First-principles data

FeNiB₂ (Pmc2₁), -1.6% uniaxial strain along [010] by PET-OMat-S (machine-learned potential) → energy relative to the unstrained structure 2.287 meV per atom, σ (uniaxial, tension positive) -5.795 GPa
ScHf2Nb (Pmm2), -3% biaxial strain in the (001) plane by DFT-PBEsol → volume 20 Å³ per atom
TaWMo₂Si₈ (Pmmm), -0.75% biaxial strain in the (100) plane by DFT-r2SCAN → maximum first-shell bond length around silicon 2.648 Å, out-of-plane strain ε_⊥ for the (100) orientation 0.574 %
LiMg₂Mn₃O₈ (R3m) by PBE+U → volume 11 Å³ per atom
Ga2B2N3As (Pmm2), at 2 GPa by rev-vdW-DF2 → conduction-band effective mass 0.50 m_0
CdHgS₂ (P3m1), on the lattice of CdHgSe2 by DFT-PBEsol → mean distance to the closest neighbouring atom 2.641 Å, ⟨d_NN⟩ (S site, 4-fold coordination) 2.647 Å
Bi₂Te₂S, sheet by PBE+D3(BJ) (remark: doubtful) → EA 4.1 eV
Al₂NCl, sheet by GLLB-SC → conduction-band effective mass 0.75 m_0
monoclinic Li₂MnO₃, +1.5% uniaxial strain along [100] by DFT-PBEsol (remark: not the ground state) → length of lattice vector a 4.967 Å, cell parameter along the b axis 8.436 Å, length of lattice vector c 4.985 Å, density 3.951 g/cm3, mean distance to the closest neighbouring atom 1.936 Å, shortest O–neighbor distance in the first coordination shell 1.891 Å; vs expt.: Li2MnO3 (C2/m): a = 4.917, b = 8.507, c = 5.012 Å (6 K, neutron powder diffraction, on the paper's own axes); unstrained Li2MnO3 (monoclinic, C2/m): density = 3.9 g/cm³
calcite-type GaBO₃, +2% biaxial strain in the (10-10) plane by HSE06@PBE → calculated energy gap 5.7 eV
W3MoB8 (P3m1), +2.25% shear strain between [11-20] and [1-100] by PET-OMat-S (machine-learned potential) → energy relative to the unstrained structure 3.247 meV per atom, τ_shear 5.011 GPa
alpha-cristobalite-like CO₂ by SCAN → m_h* (harmonic average over directions) 1.399 m_0
GeSe, sheet, -0.5% biaxial strain in its plane by DFT-HSE06 (remark: doubtful) → EA 3.1 eV
HfZr₃Ti₂N₆ (P-3m1) by SevenNet-l3i5 (machine-learned potential) (remark: without LO-TO splitting) → maximum zone-center phonon frequency (no LO-TO splitting) 577 1/cm
HfTiSi4 (Amm2), +3% biaxial strain in the (001) plane by DFT-PBE → volume 16 Å³ per atom
trigonal Se (P3₂21), +0.8% biaxial strain in the (0001) plane by PBE+D3(BJ) → volume 25 Å³ per atom; vs expt.: unstrained Se (P3121): volume = 27.26 Å³/atom (diffraction)
ZnTe (P63mc), started as P63mc (form 2) by DFT-PBEsol → relative energy E_rel vs. the P63mc (form 1) polymorph 1.26 meV per atom
Zr₂HfO₆ (P-3m1), at 5 GPa by DFT-r2SCAN → conduction-band effective mass 0.94 m_0
Cu₃PSb (P3m1), at 2 GPa by DFT-PBEsol → length of lattice vector a 3.690 Å, length of lattice vector c 6.613 Å, density 7.313 g/cm3, mean distance to the closest neighbouring atom 2.363 Å, average distance from the Cu site to its first coordination shell 2.478 Å
Mn₃SeO₆ (R3) by PET-OMat-S (machine-learned potential) → lowest zone-centre optic mode frequency (negative when imaginary) 120.8 1/cm
HfTiZr₂O₈ (P-1), +3% biaxial strain in the (001) plane by MACE-MPA-0 (machine-learned potential) → volume 13 Å³ per atom
epsilon-GaTe (P-6m2) by DFT (LDA) → B_0 28 GPa; vs expt.: GaTe (C2/m): bulk modulus = 36.1 GPa (high-pressure diffraction)
W by DFT-PBEsol → B_0 324 GPa; vs expt.: bulk modulus = 323.2 GPa (bcc)
FeS, sheet by HSEsol → calculated energy gap 0.0 eV
Ga₆P₃As₂Sb (Cm) by DFT-PBEsol → shortest P–neighbor distance in the first coordination shell 2.343 Å, maximum first-shell bond length around phosphorus 2.414 Å
Ru₇B₃ (P6₃mc), -2% biaxial strain in the (10-10) plane by PET-MAD-S 1.6 (machine-learned potential) → volume 11 Å³ per atom; vs expt.: unstrained Ru7B3 (P63mc): volume = 11.37 Å³/atom (diffraction)
ZrMoS₄ (P-6m2) by GFN1-xTB (tight binding) (remark: doubtful: it relaxed to a cell whose proportions differ from the given one's by over 8%) → B_0 53 GPa
LiFeP₂O₇ (P2₁) by DFT-PBE (remark: not the ground state) → shortest P–neighbor distance in the first coordination shell 1.521 Å, maximum first-shell bond length around phosphorus 1.626 Å
GeBi₂Te₄, sheet, +1.6% biaxial strain in its plane by DFT (LDA) (remark: doubtful) → ionization potential (IP) 5.6 eV
Zr4CP4 (I4/mmm) by PET-OMAD-S (machine-learned potential) → volume 24 Å³ per atom
ScGaO3 (C2/m), -1% uniaxial strain along [100] by DFT-PBEsol → maximum first-shell bond length around oxygen 2.076 Å, mean ε_trans 0.283 %
ZrCo₆Ge₃Si₃ (P-6m2), at 6 GPa by PET-OMAD-S (machine-learned potential) → volume 12 Å³ per atom